DFT results

Experiment gives Ag3PS4 (Pmn21) a band gap of 2.43 eV (powder, diffuse reflectance). We ran evGW0@r²SCAN on Ag3PS4 in I-42m and found that its calculated band gap is 2.19 eV. We ran WC on tetragonal TaIr<sub>2</sub>Ga in P4/mmm, tetragonal (remark: doubtful: it includes the strain energy of another functional's geometry) and found that its energy of formation is -0.59 eV/atom. When tetragonal CuGaAl in P4/nmm, tetragonal is calculated with DFT-r2SCAN, the resistivity times mean free path, ρλ (along c) is 10.04 10⁻¹⁶ Ω m² and the energy relative to the F-43m structure is 10.18 meV/atom. When rhombohedral Zn<sub>5</sub>Se<sub>2</sub>Te<sub>3</sub> in R3m, rhombohedral is calculated with PET-OMAD-S+D3(BJ) (machine-learned potential), the elastic constant C44 is 21.63 GPa, the Poisson's ratio (Hill average) is 0.316, the longitudinal speed of sound in a polycrystal is 3.972 km/s, the transverse speed of sound in a polycrystal is 2.061 km/s and the elastic Debye temperature is 235.4 K. When rhombohedral SnSiO<sub>3</sub> in R-3, rhombohedral is calculated with GW (G0W0 from HSE06), the calculated band gap is 3.67 eV. We ran DFT-r2SCAN on TaTi2N3 in P63mc and found that its volume is 12.4 Å³/atom. When InAl3N4 in Amm2 (+1.5% biaxial strain in the (001) plane) is calculated with DFT-HSE06, the calculated band gap is 3.16 eV. We ran DFT-r2SCAN on orthorhombic NbMo<sub>4</sub>Si in Amm2, orthorhombic (uniaxially strained by -1% along [001]) and found that its volume is 15.4 Å³/atom. When monoclinic Ga<sub>2</sub>InNSb<sub>2</sub> in Cm, monoclinic is calculated with vdW-DF-C09, the density of states within about 0.4 eV of the Fermi level is 0.097 states/eV per atom. When Ni6In2C in Fm-3m is calculated with MS-PBEl, the density of states within about 0.2 eV of the Fermi level is 0.653 states/eV per atom. When Ba<sub>2</sub>GdSbO<sub>6</sub> double perovskite is calculated with MACE-MPA-0 (machine-learned potential), the lowest optical phonon at the zone centre (negative if imaginary) is -62.34 cm⁻¹. We ran DFT-r2SCAN on rhombohedral Sn<sub>4</sub>PbSeTe<sub>4</sub> in R3m, rhombohedral and found that its volume is 32.2 Å³/atom.